DFT (LDA) predicts that CHf2N (P4/mmm) has a computed band gap of 0.00 eV. DFT (r2SCAN) gives ordered In0.5Al0.5P (R-3m) (in the unit cell of InGaP2) a computed band gap of 0.00 eV. Experiment gives In0.5Al0.5P (alloy, F-43m) a smallest direct gap of 2.69 eV (film, 5 K). GW (G0W0 from PBEsol) gives cubic AlAs (in the unit cell of GaAs) a computed band gap of 2.02 eV. As measured, unstrained AlAs (F-43m) has a band gap of 2.17 eV (300 K, indirect). PBE0 predicts that ScIn2AlN4 (Cmmm) has a computed band gap of 2.94 eV. DFT (PBE) predicts that W7Mo (Pm-3) has a computed band gap of 0.00 eV. PBE0 predicts that BaTe (barium telluride) (Fm-3m) (in the unit cell of PbTe) has a computed band gap of 1.79 eV. GW (G0W0 from PBE) gives zinc-blende SeZn a computed band gap of 2.36 eV. Measurements on SeZn (F-43m) find a band gap of 2.7 eV (p-type). DFT (PBEsol) predicts that ordered LiI0.5Br0.5 (P4/mmm) has a computed band gap of 4.40 eV.